1. Mn in Im3̄m: optB88-vdW (remark: not the ground state) bulk modulus B 238 GPa; vs experiment: Mn (I-43m): bulk modulus 131 GPa (powder, X-ray diffraction in a diamond anvil cell to 42 GPa)
2. Pb₂GaNbO₆ in P4/mmm: MACE-MPA-0 (machine-learned potential) bulk modulus B 160 GPa